{"formula": "C4H5N3O5", "sg": "P-1", "case": "-1.2% biaxial strain in the (001) plane", "xc": "DSH", "calculated Eg (direct) [eV]": 5.392}
{"formula": "AlGa3PAs3", "sg": "#25", "case": "uniaxial [100] strain of -1.5%", "xc": "PBEsol+D3(BJ)", "calculated Eg (direct) [eV]": 1.048}
{"formula": "cubic GaLaO3", "xc": "mBEEF", "calculated Eg (direct) [eV]": 4.233, "experiment": "GaLaO3 (Pnma): band gap 4.4 eV"}
{"formula": "PdF2-type NiF2", "sg": "#205", "case": "moments aligned ↑↑↓↓", "xc": "r²SCAN+rVV10", "calculated Eg (direct) [eV]": 2.970, "experiment": "NiF2 (P42/mnm): band gap 9.0 eV"}
{"formula": "C10H9N3", "sg": "#2", "case": "under an applied pressure of 1.5 GPa", "xc": "DD-RSH-CAM", "calculated Eg (direct) [eV]": 4.956}
{"formula": "Zn2HgCdTe4", "sg": "#6", "xc": "DFT (r2SCAN)", "calculated Eg (direct) [eV]": 0.924}
{"formula": "CsPtO6I", "sg": "P312", "xc": "TPSSh", "calculated Eg (direct) [eV]": 3.126}
{"formula": "Li3VSSe3", "sg": "R3m", "xc": "r²SCAN0", "calculated Eg (direct) [eV]": 3.864}
{"formula": "Hf2CaBa3Se8", "sg": "#164", "xc": "evGW0@r²SCAN", "calculated Eg (direct) [eV]": 3.264}
{"formula": "Ga2SeS", "sg": "P2/m", "xc": "hybrid DFT (HSE06)", "calculated Eg (direct) [eV]": 2.543}
{"formula": "ZrAl2BaO6", "sg": "#14", "case": "+1.2% (001) biaxial strain", "xc": "DFT (r2SCAN)", "calculated Eg (direct) [eV]": 4.700}
{"formula": "NaCl-type GaN", "case": "+1.5% biaxial strain parallel to (110), zero out-of-plane strain", "xc": "DD-RSH-CAM", "calculated Eg (direct) [eV]": 3.769, "experiment": "unstrained GaN (wurtzite, P63mc): band gap 3.4 eV (optical)"}
{"formula": "Sn2Zr2S5Se3", "sg": "#156", "case": "under an applied pressure of 2 GPa", "xc": "SCAN+rVV10", "calculated Eg (direct) [eV]": 1.496}
{"formula": "C2H18CdN2O12S2", "sg": "#2", "case": "under an applied pressure of 1 GPa", "xc": "r²SCAN+rVV10+SOC", "calculated Eg (direct) [eV]": 5.671}
{"formula": "C9H8BrNO2", "sg": "#2", "case": "under an applied pressure of 4 GPa", "xc": "HSE06+D3", "calculated Eg (direct) [eV]": 2.486, "direction-averaged hole mass mh (harmonic mean) [mₑ]": 0.979}
{"formula": "InAl3As3P", "sg": "Amm2", "xc": "B3LYP", "calculated Eg (direct) [eV]": 2.494}
{"formula": "CsICl6", "sg": "#148", "case": "-3% (0001) biaxial strain", "xc": "DD-RSH-CAM", "calculated Eg (direct) [eV]": 4.448, "optical transition energy (median) [eV]": 6.871}
{"formula": "SnHgCd2Te4", "sg": "#1", "xc": "r²SCANh", "calculated Eg (direct) [eV]": 1.498}
{"formula": "Si3CO8", "sg": "C2", "xc": "vdW-DF2", "calculated Eg (direct) [eV]": 5.509}
{"formula": "UBa2P2O10", "sg": "#12", "case": "+1.5% (100) biaxial strain", "xc": "hybrid DFT (HSE06)", "calculated Eg (direct) [eV]": 4.358, "total energy per atom referenced to zero strain [meV atom⁻¹]": 1.708, "average of the two in-plane principal stresses (tension taken as positive) [GPa]": 1.127}
{"formula": "As4Se5", "sg": "#11", "case": "lattice fixed to that of As4S5", "xc": "HSE06+D3", "calculated Eg (direct) [eV]": 2.162}
{"formula": "Cu2NbVO6", "sg": "R3", "xc": "WC", "calculated Eg (direct) [eV]": 0.854}
{"formula": "ZnSrO2", "sg": "#166", "case": "+2% biaxial strain parallel to (10-10), zero out-of-plane strain", "xc": "DSH", "calculated Eg (direct) [eV]": 5.750, "experiment": "ZnSrO2 (Pnma): band gap 3.95 eV (nanostructure, optical absorption edge)"}
{"formula": "Ti4Sn3SrO12", "sg": "#38", "case": "under an applied pressure of 4 GPa", "xc": "DFT-PBEsol", "calculated Eg (direct) [eV]": 0.928}